DFT results

crystal	space group	case	method	remark	result	measured
ordered PbS0.25Se0.5Te0.25	P4/mmm, #123	-1% biaxial strain parallel to (001)	r²SCAN	-	energy relative to the unstrained cell 2.650 meV/atom; mean in-plane stress, positive in tension -1.444 GPa	-
Sn3NiBa	I4mm, #107	-	GGA-PBEsol	-	volume 24.8 Å³/atom	-
TlLiC	F-43m, #216	-	WC	without LO-TO splitting	highest zone-center phonon frequency 338 cm-1	-
Ga2AgZr	P4/mmm, #123	+3% biaxial strain parallel to (001)	r²SCAN	-	lattice constant a 4.339 Å; lattice constant c 3.835 Å; density 7.785 g/cm³; mean distance to the nearest neighbour 2.896 Å; shortest distance from Ag to its first shell of neighbours 2.896 Å; longest distance from Ag to its first shell of neighbours 3.068 Å	-
ordered Ba0.5Ca0.5ZnCd	P-3m1, #164	-	PET-OMat-S (machine-learned potential)	-	lowest optical phonon at the zone centre (negative if imaginary) 53.74 cm⁻¹	-
Y6Co4NiPd	I4/mmm	-	HISS	-	density of states within about 0.4 eV of the Fermi level 0.444 states/eV per atom; spin polarisation near the Fermi level 16.40 %; largest spin moment on one atom 1.617 μB; energy of mixing from Y3Co2Ni and Y3Co2Pd in the P4/mmm structure 6.383 meV/atom	-
PbSi3Ge4	R3m	-2.25% biaxial strain in the (0001) plane	rev-vdW-DF2	-	density of states within about 0.2 eV of the Fermi level 0.185 states/eV per atom; energy relative to the unstrained cell 10.61 meV/atom; mean in-plane stress, positive in tension -2.804 GPa	-
Au5Sn	P-1	-	HSE12	-	calculated band gap 0.00 eV	Au5Sn (R32): band gap = 0 eV (a metal, no gap)
LuNbO4 (lutetium orthoniobate)	C2/m, #12	-	HSE12	-	calculated smallest direct gap 5.854 eV	-
SrSbBiO6	P312, #149	-	optPBE-vdW	-	mean electron effective mass 0.44 m_e	-
GaIrMg	I4mm, #107	-	PBEsol+SOC	-	density of states within about 0.2 eV of the Fermi level 0.378 states/eV per atom	-
ZrS2	R-3m	+3% biaxial strain in the (0001) plane	HSE06+D3(BJ)	-	calculated band gap 1.65 eV	unstrained ZrS2 (1T octahedral layered, P-3m1): band gap = 1.68 eV